DFT results

1. wurtzite mercury sulfide in P6_3mc: DFT-PBEsol cell volume per atom 25 Å³/atom; vs experimental value: HgS (F-43m): volume = 25.05 Å³/atom (diffraction)
2. AuPt3 in P4/mmm: rev-vdW-DF2 cell volume per atom 16 Å³/atom
3. ZrS2 in P21/m: DFT-PBEsol cell volume per atom 20 Å³/atom
4. SnSr2BaN in P4/mmm: DFT-PBEsol cell volume per atom 29 Å³/atom
5. indium monotelluride (InTe) in R-3m: PET-OMat-S+D3(BJ) (machine-learned potential) cell volume per atom 35 Å³/atom; vs experimental value: InTe (Fm-3m): volume = 29.22 Å³/atom (diffraction)
6. SnBa3Te4 in Pm-3m: DFT-PBEsol cell volume per atom 40 Å³/atom
7. Ta3WV4Ge4 in I4mm: MACE-MPA-0 (machine-learned potential) cell volume per atom 15 Å³/atom
8. ZnAuNd2Si2 in P-6m2, at 2 GPa: DFT-PBEsol cell volume per atom 21 Å³/atom
9. ε1-copper germanide in Pmmn, -1.5% uniaxial strain along [001]: DFT-r2SCAN cell volume per atom 12 Å³/atom
10. ordered Mg0.5Zn0.5I in P6_3/mmc: DFT-r2SCAN cell volume per atom 43 Å³/atom
11. NiAs-type PtSn in P63/mmc, -0.8% biaxial strain in the (11-20) plane: PET-OMAD-S (machine-learned potential) cell volume per atom 20 Å³/atom; vs experimental value: unstrained PtSn (P63/mmc): volume = 19.81 Å³/atom (diffraction)
12. Pd2Si in P4/nmm: DFT-HSE06 cell volume per atom 14 Å³/atom; vs experimental value: Pd2Si (P-62m): volume = 13.94 Å³/atom (diffraction)
13. magnesium cyanamide (MgCN2) in P6_3/mmc: DFT-PBEsol cell volume per atom 11 Å³/atom
14. AlB2-type scandium diboride: DFT-r2SCAN cell volume per atom 10 Å³/atom; vs experimental value: volume = 10.08 Å³/atom (diffraction)
15. Pb5SnS5Se in P3m1: DFT (LDA) cell volume per atom 26 Å³/atom
16. Al3Sc4 in P6/mmm: TM cell volume per atom 20 Å³/atom